How well do first-principles methods describe CeTi2O6 (C2/c)?

Volume
- experiment: 12.28 Å³/atom (diffraction)
- calculated, r2SCAN+rVV10: 11.63 Å³/atom
- calculated, r2SCAN: 11.76 Å³/atom